## BaCo2GeO6 [C2/c]
r2SCAN+U results
theoretical smallest direct gap: 3.32 eV

## AlF3 [P6322]
r2SCAN results
mean atomic volume: 10 Å^3/atom
measured: AlF3 (R-3c): volume = 10.90 Å³/atom (diffraction)

## Ta2VN5 [Pnma]
r2SCAN results
formation enthalpy: -1.0 eV/atom

## Ge3NiPr [Cmmm]
r2SCAN results
remark: 4f moments left out
magnetization M: 0.0 Bohr magnetons per atom

## CMg2N4Ti [C2/m]
r2SCAN+rVV10 results
ρ: 3.27 g/cm³
energy above the lowest-energy combination of other phases: 247 meV per atom
cohesive energy (E_coh): 5.40 eV/atom

## AgGa4GeSb3 [P-43m]
r2SCAN+D4 results
magnetization M: 0.0 Bohr magnetons per atom

## CoO6RuZr [P312]
r2SCAN+U results
magnetization M: 0.0 Bohr magnetons per atom

## aluminium orthoborate [P21/c]
r2SCAN results
mean atomic volume: 8 Å^3/atom
measured: AlBO3 (R-3c): volume = 7.91 Å³/atom (diffraction)

## NbNi2O6Sc [R32]
r2SCAN+U results
ρ: 5.35 g/cm³
energy above the lowest-energy combination of other phases: 51 meV per atom

## O7Ta2Tc [I-4m2]
r2SCAN results
ρ: 7.09 g/cm³
energy above the lowest-energy combination of other phases: 68 meV per atom
cohesive energy (E_coh): 6.80 eV/atom

## F8MgMo [P-1]
r2SCAN+rVV10 results
ρ: 3.50 g/cm³
energy above the lowest-energy combination of other phases: 30 meV per atom
cohesive energy (E_coh): 4.52 eV/atom

## Fe6O10Pb [F23]
r2SCAN+U results
highest magnetic moment on any atom: 3.70 Bohr magnetons
spontaneous magnetization: 0.00 T
FM stabilisation energy against the most favourable competing order: -256.1 meV per magnetic atom

## CrTa17N9 [Cm], (11-1) surface
r2SCAN results
surface energy per unit area: 3.0 J m-2

## InB [P21]
r2SCAN results
magnetization M: 0.0 Bohr magnetons per atom

## PtSe4Y2 [P21/c]
r2SCAN+rVV10 results
ρ: 7.20 g/cm³
energy above the lowest-energy combination of other phases: 55 meV per atom
cohesive energy (E_coh): 5.28 eV/atom

## YRhZnSi [Pnma]
r2SCAN results
mean atomic volume: 17 Å^3/atom

## GaO3V [R3c]
r2SCAN+U results
mean atomic volume: 10 Å^3/atom

## Al5MgNi [P4mm]
r2SCAN results
ρ: 3.20 g/cm³
energy above the lowest-energy combination of other phases: 115 meV per atom
cohesive energy (E_coh): 3.60 eV/atom
DOS(E_F): 0.30 per eV per atom

## AuHg2Rh3Y2(112) surface [Pmmm]
r2SCAN+rVV10 results
work function: 4.3 eV

## SrMgOS [Cmcm]
r2SCAN results
magnetization M: 0.0 Bohr magnetons per atom

## rubidium polyphosphate [P1]
r2SCAN results
B_0: 24 GPa

## AlO3W [R-3]
r2SCAN results
shear elastic modulus: 168 GPa
modulus of elasticity in tension: 420 GPa

## Nb2S9V [P21/m]
r2SCAN+rVV10 results
ρ: 3.95 g/cm³
energy above the lowest-energy combination of other phases: 18 meV per atom
cohesive energy (E_coh): 4.75 eV/atom
DOS(E_F): 0.15 per eV per atom

## NiO5RhSc [Cc]
HSE06 results
theoretical E_g: 1.1 eV

## trilithium niobate [P4122]
r2SCAN results
ρ: 3.98 g/cm³
energy above the lowest-energy combination of other phases: -30 meV per atom
cohesive energy (E_coh): 5.44 eV/atom

## CsGe [I41/acd]
HSE06 results
theoretical E_g: 1.5 eV

## B2N2Nb5(131) surface [Cmmm]
r2SCAN results
work function: 3.6 eV

## ScSi3Y3 [Pmc21]
r2SCAN results
remark: the magnetic order is undecided
highest magnetic moment on any atom: 0.30 Bohr magnetons
spontaneous magnetization: 0.10 T
abs((N_↑ − N_↓)/(N_↑ + N_↓)) at E_F: 29 %

## Mg3O5Te [P63mc]
r2SCAN+rVV10 results
ρ: 3.45 g/cm³
energy above the lowest-energy combination of other phases: 303 meV per atom
cohesive energy (E_coh): 4.61 eV/atom

## Be4CoNi3 [Cmmm]
r2SCAN results
mean atomic volume: 9 Å^3/atom

## Cr(BF4)F2 [P2/c]
r2SCAN+U results
magnetization M: 0.0 Bohr magnetons per atom

## AsF5MnYb3 [P63mc]
r2SCAN+U results
ρ: 7.57 g/cm³
DOS(E_F): 0.272 per eV per atom